Hg₃P₂ (Pn3̄m, no. 224) was studied in SevenNet-0 (machine-learned potential), where its bulk modulus K equals 50 GPa.

W2Ni (I4/mmm) was studied in PET-OMat-S (machine-learned potential), where its bulk modulus K equals 252 GPa.

Cr₃Fe₃Ge₂ (Amm2, no. 38) was studied in SevenNet-l3i5 (machine-learned potential), where its bulk modulus K equals 185 GPa.

Within DFT-r2SCAN, rutile WO2 (P42/mnm) is found to have a bulk modulus K of 318 GPa.

V₂N (I4₁/amd, no. 141) was studied in SevenNet-l3i5 (machine-learned potential), where its bulk modulus K equals 268 GPa.

Ta₂MnFe (P4/mmm, no. 123) was studied in PET-OMat-S (machine-learned potential), where its bulk modulus K equals 215 GPa.

Within PET-OMat-S (machine-learned potential), Heusler MnNi₂Sn (Fm3̄m, no. 225) is found to have a bulk modulus K of 141 GPa.

CsW₂N₆ (Fd3̄m, no. 227) was studied in PET-MAD-S 1.6 (machine-learned potential), where its bulk modulus K equals 96 GPa.

TiPdSn (F4̄3m, no. 216) (on the lattice of HfPdSn) was studied in DFT-PBEsol, where its bulk modulus K equals 94 GPa.

Within DFT-PBE, ilmenite-type ZnSnO₃ is found to have a bulk modulus K of 142 GPa.

Experiment gives ScN (Fm-3m) a bulk modulus of 221 GPa (powder, synchrotron XRD in a diamond anvil cell to 53.9 GPa). Within DFT-r2SCAN, ScN (P63mc) (on the lattice of InN) is found to have a bulk modulus K of 106 GPa.

Within PET-OMAD-S+D3(BJ) (machine-learned potential), NaPSSe (R3m, no. 160) is found to have a bulk modulus K of 57 GPa.

Experiment gives Ni (fcc, Fm-3m) a bulk modulus of 176 GPa (commercial purity). hcp Ni was studied in DFT-r2SCAN, where its bulk modulus K equals 210 GPa.

Within DFT-PBEsol, B1 YAs is found to have a bulk modulus K of 83 GPa.

InGaAs2 (P3m1) was studied in DFT-PBEsol, where its bulk modulus K equals 60 GPa.

AlIn₂GaO₆ (R3, no. 146) was studied in DFT-PBE, where its bulk modulus K equals 178 GPa.

Within optB88-vdW, NaCl-type HfB is found to have a bulk modulus K of 174 GPa.

Within PET-MAD-S 1.6+D3(BJ) (machine-learned potential), Ga2AlP3 (P3m1) (on the lattice of Ga2AlAs3) is found to have a bulk modulus K of 51 GPa.

Within PET-MAD-S 1.6 (machine-learned potential), SnSi₇C₈ (P3m1, no. 156) is found to have a bulk modulus K of 197 GPa.

PtRhCu₂ (R3m, no. 160) was studied in SevenNet-l3i5 (machine-learned potential), where its bulk modulus K equals 195 GPa.

Ru₂CoNiSi₈ (R3m, no. 160) was studied in MACE-MPA-0 (machine-learned potential), where its bulk modulus K equals 166 GPa.

Measurements on GaSb (F-43m) find a bulk modulus of 57 GPa. Within DFT-r2SCAN, zincblende GaSb is found to have a bulk modulus K of 52 GPa.

Within CHGNet 0.3.0 (machine-learned potential), PbFe₂ZrO₆ (R3, no. 146) is found to have a bulk modulus K of 109 GPa.

CrMoO₆ (P4/mmm, no. 123) was studied in PET-OMat-S (machine-learned potential), where its bulk modulus K equals 115 GPa.